Calculated properties

Compound  Symmetry  System  Theory  Remark  Result  expt.
zinc-blende HgSe  F-43m  -  PBEsol+D3(BJ)  -  volume 28.1 Å³/atom  volume = 27.98 Å³/atom (diffraction)
rhombohedral VBaF6  R-3m  -  r2SCAN+rVV10  doubtful  mean electron mass 7.69 m_e  -
monoclinic ordered Sn0.375Ge0.25Si0.375  Cm  -  LDA  -  energy of mixing from Ge5Si3 and Sn5Si3 in the Cm structure 30.09 meV/atom  -
tetragonal CdRb2F4  I4/mmm  under biaxial strain of -0.8% in the (001) plane  SevenNet-0 (machine-learned potential)  -  volume 20.3 Å³/atom  -
tetragonal AlGaScN3  I4mm  -  PET-OMAD-S (machine-learned potential)  -  bulk modulus 213 GPa  -
L12 Au3Ni  Pm-3m  -  HSE12s  -  lowest optical phonon at the zone centre (negative if imaginary) 89.56 cm⁻¹  -
YTi2N3  P-3m1  -  PET-OMat-S (machine-learned potential)  without LO-TO splitting  top optical phonon 556 cm-1  -
cubic CdS  F-43m  -  GGA-PBEsol  -  computed smallest direct gap 1.014 eV  band gap = 2.42 eV (sphalerite, 298 K)
cubic ZnAgPdHf  F-43m  -  HSE06  -  volume 16.9 Å³/atom  -
hexagonal BiNiPd  P-62m  -  r²SCAN  -  computed band gap 0.00 eV  -
rhombohedral InSiTe3  R-3  -  rVV10  -  shear modulus (Hill average) 13.44 GPa; Young's modulus (Hill average) 34.68 GPa; elastic constant C11 67.93 GPa; elastic constant C12 24.54 GPa; elastic constant C13 12.94 GPa; elastic constant C33 32.47 GPa  -
monoclinic MoVSi4  C2/m  -  LDA  -  density of states within about 0.4 eV of the Fermi level 0.338 states/eV per atom  -
CoC2N2S2  C2/m  -  r2SCAN+rVV10  -  volume 16.1 Å³/atom  volume = 16.72 Å³/atom (300 K, diffraction)
2H-MoTe2  -  under biaxial strain of +2% in the (0001) plane  HSE06  -  computed band gap 0.98 eV  unstrained MoTe2 (2H, P63/mmc): band gap = 1.0 eV
hexagonal MgCN2  P63/mmc  -  r²SCAN  -  lowest optical phonon at the zone centre (negative if imaginary) 38.17 cm⁻¹; mean electronic relative permittivity 3.208; long-wavelength refractive index (mean over directions) 1.791; birefringence (extraordinary less ordinary index) 0.506  -
Cr2Co  Fd-3m  -1% biaxial strain in the (111) plane  r²SCAN  doubtful: the average over energy may be far from the value at the Fermi level itself, and can even change the other way  density of states within about 0.2 eV of the Fermi level 0.919 states/eV per atom  -
trigonal GeGaSbSe  P3m1  -  r2SCAN+D3(BJ)  -  mean electron mass 0.17 m_e  -
orthorhombic Sr2BaO3  Cmcm  -  r2SCAN+D3(BJ)  -  energy of formation -2.89 eV/atom  -
Ag4Ge2S4TeSe  Cm  -  r2SCAN+D3(BJ)-ATM  doubtful  hole mass (harmonic mean over directions) 0.270 m_e  -
monoclinic Ag5Ge  C2/m  -  BLYP  -  density of states within about 0.2 eV of the Fermi level 0.330 states/eV per atom  -
CaO  F-43m  -  r²SCAN  -  volume 17.7 Å³/atom  CaO (Fm-3m): volume = 13.95 Å³/atom (298 K, diffraction)
LiGeAs  R-3m  -  rVV10  -  lowest optical phonon at the zone centre (negative if imaginary) 51.83 cm⁻¹  -
AgGaS2  Cc  -  GGA-PBEsol  doubtful: it relaxed to a cell whose proportions differ from the given one's by over 8%  computed band gap 0.95 eV  AgGaS2 (phase not stated): band gap = 2.7 eV (single crystal, approximate)
rhombohedral InLaSe2  R-3m  -  PET-OMat-S (machine-learned potential)  -  lowest optical phonon at the zone centre (negative if imaginary) 42.44 cm⁻¹  -
monoclinic Pb2Na2S3  C2/m  -  PET-OMAD-S (machine-learned potential)  -  volume 28.3 Å³/atom  -
monoclinic Nb6C2ON3  Cm  -  MACE-MPA-0 (machine-learned potential)  doubtful: it relaxed to a cell whose proportions differ from the given one's by over 8%  bulk modulus 256 GPa  -
orthorhombic MgCaSrPAs  Cmc21  under an applied pressure of 0.5 GPa  HSE06  -  volume 25.7 Å³/atom  -
Cd2Pb2SeTe3  R3m  -  GGA-PBEsol  -  energy of formation -0.28 eV/atom  -
orthorhombic Cu5Pd3  Cmmm  +2.4% uniaxial strain parallel to [001]  HSE06  doubtful: it relaxed to a cell whose proportions differ from the given one's by over 8%  computed band gap 0.00 eV  -
CsRbCa2Sb2  P4mm  -  MS0  -  computed band gap 2.03 eV  -
MgCd3STe3  Pm  -  GW (G0W0@r2SCAN)  -  computed band gap 1.50 eV  -
rhombohedral GaMg3La4  R-3m  under an applied pressure of 3 GPa  r²SCAN  -  lattice constant a 5.407 Å; lattice constant c 26.55 Å; density 5.174 g/cm³; mean distance to the nearest neighbour 3.245 Å; shortest distance from Ga to its first shell of neighbours 3.195 Å; longest distance from Ga to its first shell of neighbours 3.277 Å  -